First-principles data

Within PBE, cubic boron monoarsenide in F-43m (remark: without LO-TO splitting) is found to have a top optical phonon of 680 cm⁻¹. In experiments on it, the highest zone-centre phonon is 697.7 cm⁻¹ (zinc blende, single crystal, Raman spectroscopy).
Within PET-OMAD-S (machine-learned potential), B2 rhodium aluminide in Pm-3m (at 1.5 GPa) (remark: without LO-TO splitting) is found to have a top optical phonon of 286 cm⁻¹.
zinc-blende AlAs in F-43m (-1.6% uniaxial strain along [001]) was studied in PBE+D3, where its volume equals 23.0 Å³ per atom. Measurements on unstrained AlAs (F-43m) find a volume of 22.67 Å³/atom (diffraction).
naquite (iron monosilicide) was studied in PBEsol, where its lowest optical phonon at the zone centre (negative if imaginary) equals 212.6 cm⁻¹, its mean lattice thermal conductivity at 300 K equals 23.50 W/(m K) and its mean lattice thermal conductivity at 300 K with a single isotope of each element equals 24.05 W/(m K). Experiment gives it a thermal conductivity of 10 W/(m K) (298 K).
Within SCAN, SnZnS2 in P-4m2 (remark: doubtful: the gap is so narrow that the bands may be inverted) is found to have a hole mass (harmonic mean over directions) of 0.396 m_e.
Within PW91, TiRhAl2 in P4/mmm (remark: without LO-TO splitting) is found to have a top optical phonon of 369 cm⁻¹.
Within PET-OMAD-S (machine-learned potential), α-cristobalite silicon(IV) oxide is found to have a lowest optical phonon at the zone centre (negative if imaginary) of 38.67 cm⁻¹.
cubic sodium tetraselenoantimonate in I-43m (+1.5% biaxial strain in the (001) plane, other dimensions held) was studied in PBEsol, where its energy relative to the unstrained cell equals 1.072 meV/atom and its mean in-plane stress, positive in tension equals 0.725 GPa.
WMoGe in I-4m2 was studied in SevenNet-l3i5 (machine-learned potential), where its energy of formation equals 0.54 eV per atom.
hexaboron monoxide in R-3m (-3% biaxial strain in the (0001) plane) was studied in PBEsol, where its calculated smallest direct gap equals 1.930 eV.
cadmium diarsenide in I4_122 (-0.8% biaxial strain in the (001) plane) was studied in PBEsol (remark: without LO-TO splitting), where its top optical phonon equals 254 cm⁻¹.
TiNbGe in P3m1 was studied in r2SCAN, where its resistivity times mean free path, ρλ (in the basal plane) equals 10.92 10⁻¹⁶ Ω m² and its resistivity times mean free path, ρλ (along c) equals 52.19 10⁻¹⁶ Ω m².